DFT results

With DFT (r2SCAN), we obtain for magnesium germanium nitride (R-3m) a direction-averaged hole mass m_h (harmonic mean) of 0.684 m_e.

Calculations on zircon-type ScPO4 (I41/amd) with hybrid DFT (HSE06) yield a theoretical VBM–CBM gap of 6.79 eV. In experiments on ScPO4 (I41/amd), the optical gap is 7.0 eV (single crystal, excitonic).